Simulation summary

| compound | symmetry | theory | result | observed |
|---|---|---|---|---|
| RuNiZr2 | P4/mmm | r²SCAN | n(Zr 4d) per atom summed over filled states 3.0; occupied Zr 4d band center relative to the Fermi level -2.66 eV; n(Ni 3d) per atom summed over filled states 8.8; occupied Ni 3d band center relative to the Fermi level -2.45 eV; n(Ru 4d) per atom summed over filled states 7.4; occupied Ru 4d band center relative to the Fermi level -2.81 eV | - |
| Ga2RhLa | Cmcm | r²SCAN | interband ε2 at 3 eV 13; interband ε2 at 5 eV 8.3 | - |
| AlN | R3m | r²SCAN shifted to the HSE06 gap | n(E ⊥ c) at 589 nm 2.03; refractive index along the c axis at 589 nm 2.05 | AlN (P63mc): refractive index 2.2 (at 400 nm, in the basal plane, 300 K), refractive index 2.2 (at 589 nm, along c) |
| SnNdRbBr6 | P312 | r²SCAN+rVV10 | n(Br 4p) per atom summed over filled states 5.4; Br 4p-band center vs. VBM (occupied states) -2.06 eV | - |
| Ca2Pt4CuP3 | P-4m2 | r²SCAN | ⟨ε2^inter⟩ (800–2500 nm) 20 | - |
| ZrTbSb | I4/mmm | r²SCAN+rVV10 | interband ε2 at 0.5 eV 45; interband ε2 at 0.75 eV 33; interband ε2 at 1 eV 24; interband ε2 at 1.25 eV 15; interband ε2 at 1.5 eV 14; interband ε2 at 2 eV 14 | - |
| Pa3CeSe8 | R-3m | r²SCAN+rVV10 | ρλ product along the least favorable axis 636 ×10⁻¹⁶ Ω m²; degree of spin polarization of the current 100 % | - |
| PbPd2Pr2 | P4/mbm | r²SCAN | n(Pr 5d) per atom summed over filled states 2.1; occupied Pr 5d band center relative to the Fermi level -2.37 eV; n(Pd 4d) per atom summed over filled states 9.3; occupied Pd 4d band center relative to the Fermi level -3.23 eV; n(Pb 6s) per atom summed over filled states 1.6; occupied Pb 6s band center relative to the Fermi level -8.82 eV | - |